Task: estimate the r2SCAN result for rubidium aluminate in No. 122.
Answer: ΔE_f -2.79 eV atom⁻¹

Task: estimate the r2SCAN+rVV10 result for CoRhO2(OH)2 in No. 12.
Answer: net spin moment 0.00 μ_B/atom

Q: What does r2SCAN+rVV10 give for the (0 0 1) Tl2MgF4 surface in No. 139?
A: The γ_surf is 0.21 J/m^2.

Q: What does r2SCAN give for La2Zr4C5 in No. 166?
A: The computed E_gap is 0.00 eV.

Task: estimate the r2SCAN result for the (0 0 1) CsLaRh4Ge4 surface in No. 129.
Answer: γ_surf 0.33 J/m^2

Task: estimate the HSE (33% exact exchange) defect energies in mass action result for GaAs:Ge ([Ge] = 10^17.9 cm⁻³, growth temperature 1000 °C, anion share 0).
Answer: log₁₀(p/cm⁻³) 17.71 and μ − μ_sat -0.976 eV

Q: What does r2SCAN+rVV10 give for the (130) surface of β-MoB in Cmcm?
A: The electron work function is 4.81 eV.

Q: What does PBEsol give for CaRhGe in No. 62?
A: The mean atomic volume is 18.5 Å^3/atom.

Task: estimate the r2SCAN result for HfNiP in No. 62.
Answer: ρ 10.84 g/cc, formation energy ΔE_cp relative to the most competing phases 47 meV atom⁻¹, cohesive energy (E_coh) 5.91 eV atom⁻¹ and total density of states (TDOS) at E_F 0.44 per eV per atom

Q: What does VASP (PBEsol) give for WS2:Nb ([Nb] = 10^20.6 cm⁻³, growth temperature 1100 °C, anion share 0.75)?
A: The log₁₀(p/cm⁻³) is 20.60, the acceptor transition level relative to the VBM is 0.110 eV and the μ − μ_sat is -0.235 eV.

Task: estimate the PBEsol rigid separation result for ZrN on 1.8 nm HfO2 and 0.5 nm SiO2, cap plane with 1 Y, oxygen plane with 3 vacant, contact plane with 4 vacant.
Answer: interfacial separation energy 8.68 J/m^2

Q: What does r2SCAN give for Ac2Ni8In2H in No. 5 (without spin polarization)?
A: The ΔE_f is -0.23 eV atom⁻¹.

Task: estimate the the learned potential PET-OMATPES, at its own relaxed structure and not DFT's result for Ba3NiPdCu in Cmc21.
Answer: mean atomic volume of the MLFF-optimized structure 30.45 Å^3/atom, E_f (MLIP energies, MLIP-relaxed geometries) -0.229 eV atom⁻¹ and ML-potential decomposition energy (negative if stable, all structures relaxed with the same potential) 58 meV atom⁻¹

Task: estimate the PBE result for Y2ScPd in No. 62.
Answer: ρ 5.28 g/cc, formation energy ΔE_cp relative to the most competing phases 33 meV atom⁻¹, cohesive energy (E_coh) 4.50 eV atom⁻¹ and total density of states (TDOS) at E_F 1.13 per eV per atom

Q: What does r2SCAN give for La2Pd2Cd in No. 127?
A: The ΔE_f is -0.80 eV atom⁻¹.

Q: What does r2SCAN give for cadmium selenate in No. 88?
A: The mean atomic volume is 12.0 Å^3/atom.

Task: estimate the r2SCAN result for ThUSi in No. 129.
Answer: ρ 11.36 g/cc, formation energy ΔE_cp relative to the most competing phases 77 meV atom⁻¹, cohesive energy (E_coh) 5.77 eV atom⁻¹ and total density of states (TDOS) at E_F 1.11 per eV per atom

Task: estimate the r2SCAN result for rhombohedral NdOF in R-3m.
Answer: ΔE_f -4.11 eV atom⁻¹
In the lab, NdOF (R-3m) shows a formation enthalpy of -1202 kJ/mol (powder, 298 K, oxide melt drop solution calorimetry).

Q: What does our DFT code (PBE, 216 sites) give for NV⁻ in 3C-SiC with cap Sn+Sn and side C at (+2, +1, −2)% strain?
A: The ZFS parameter D is 596.0 MHz, the rhombic zero-field splitting is 269 MHz and the contact hyperfine parameter a for ¹³C on site C1 is 48.9 MHz.

Task: estimate the RPBE harmonic vibrations result for the Pt3Sn overlayer on Re/Pd(111) (+0.8% strain, 150 °C).
Answer: metal–CO stretching wavenumber at the top site 443 1/cm and stretching frequency ν(C–O) for top-site CO 2051 1/cm

Task: estimate the DFT code (r2SCAN) result for 3C-SiC:Al ([Al] = 10^18.9 cm⁻³, growth temperature 1800 °C, anion share 0.8) (remark: in holes, at the solubility limit).
Answer: base-10 logarithm of the doping limit per cm³ 20.30

Q: What does HSE06 defect levels and relaxation energies in a Poisson and trap-rate device model give for vacancy on a threefold site in 4.9 nm of HfO2 with a 3.38 nm SiO2 underlayer?
A: The memory window width is 4.71 V, the common logarithm of the retention lifetime in seconds is 7.85 and the log₁₀(t_erase/s) is 0.0887.

Task: estimate the r2SCAN result for AcMg2PdSi in I4/mmm.
Answer: ΔE_f -0.59 eV atom⁻¹

Task: estimate the r2SCAN result for Ti4CrSn3 in No. 162.
Answer: ΔE_f -0.26 eV atom⁻¹